1. B2 CoAl (Pm-3m, #221): HSEsol cell volume per atom 10.9 Å3/atom
2. tetragonal InAl2P2As (I-4m2, #119): r2SCAN cell volume per atom 22.9 Å3/atom
3. trigonal GeSi2 (P-3m1, #164), under 1.5 GPa pressure: Tersoff (force field) cell volume per atom 20.5 Å3/atom
4. tetragonal As3GaN4 (P-4m2, #115): LAK cell volume per atom 14.6 Å3/atom
5. monoclinic Pb5S3Te2 (C2/m, #12): optB88-vdW cell volume per atom 30.9 Å3/atom
6. rock-salt TaO: r2SCAN-L cell volume per atom 11.3 Å3/atom [expt.: volume = 10.81 Å³/atom (diffraction)]
7. PbZn3Te4 (P-43m): rev-vdW-DF2 cell volume per atom 34.1 Å3/atom
8. Fr4ZnP2 (R-3m): r2SCAN cell volume per atom 45.4 Å3/atom
9. trigonal Pd3MgIn2 intermetallic (P-3m1, #164): LDA cell volume per atom 16.0 Å3/atom
10. tetragonal Ag2AuSbTe4 (I-42m, #121): r2SCAN cell volume per atom 32.8 Å3/atom
11. rhombohedral In2PSb (R3m, #160), under 6 GPa pressure: LDA cell volume per atom 26.6 Å3/atom
12. tetragonal Li2CdSnS4 (lithium cadmium tin sulfide) (I-42m, #121), -1.5% biaxial strain parallel to (001): PBEsol+D3(BJ) cell volume per atom 21.3 Å3/atom [expt.: unstrained Li2CdSnS4 (Pmn21): volume = 22.48 Å³/atom (296 K, diffraction)]